Computed values

With PBE+D3(BJ), we obtain for In₂ZnS₄ in P6₃mc (under uniaxial strain of -3% in the [11̄00] direction, other dimensions fixed) a softest optical mode frequency at q = 0 (negative if unstable) of 16.48 cm-1.

Calculations on Ge3Sb4 in P63/m with DFT-PBEsol yield a softest optical mode frequency at q = 0 (negative if unstable) of -59.05 cm-1.

With SevenNet-l3i5 (machine-learned potential), we obtain for Ta2NbPAs2 in Pm a softest optical mode frequency at q = 0 (negative if unstable) of 62.15 cm-1.

With DFT (LDA), we obtain for SnPbTe₂ in R3̄m a softest optical mode frequency at q = 0 (negative if unstable) of 33.18 cm-1.

Calculations on Si₃GeSn₂ in I4̄m2 with DFT-PBEsol yield a softest optical mode frequency at q = 0 (negative if unstable) of 60.87 cm-1.

Calculations on trigonal Se in P3₂21 with r2SCAN+rVV10 yield a softest optical mode frequency at q = 0 (negative if unstable) of 108.8 cm-1.

With DFT-PBEsol, we obtain for ordered Ge₀.₂₅Si₀.₇₅ in C2 (-1.5% equibiaxial strain in (001)) a softest optical mode frequency at q = 0 (negative if unstable) of 83.07 cm-1.

With MACE-MPA-0 (machine-learned potential), we obtain for Fe₂Pt₃Co₃ in R3m a softest optical mode frequency at q = 0 (negative if unstable) of 29.71 cm-1.

Experimentally, unstrained AgCl (Fm-3m) has an electronic permittivity of 3.97 and a refractive index of 2.0965 (at 500 nm, 297.05 K). Calculations on B1 AgCl (+1.5% equibiaxial strain in (110)) with DFT-PBE yield a softest optical mode frequency at q = 0 (negative if unstable) of 73.67 cm-1, an average high-frequency dielectric constant of 4.924 and a static refractive index n(0) averaged over directions of 2.219.

With DFT (LDA), we obtain for ordered Hg₀.₂Zn₀.₈S in I4̄m2 a softest optical mode frequency at q = 0 (negative if unstable) of 32.08 cm-1.

Calculations on PbSi2N4 in I-42d (on the lattice of GeSi2N4) with DFT-PBE yield a softest optical mode frequency at q = 0 (negative if unstable) of 76.75 cm-1, an average high-frequency dielectric constant of 6.593 and a static refractive index n(0) averaged over directions of 2.568.

With PET-MAD-S 1.6 (machine-learned potential), we obtain for Pt₂YKSb₂ in Pmm2 a softest optical mode frequency at q = 0 (negative if unstable) of 33.85 cm-1.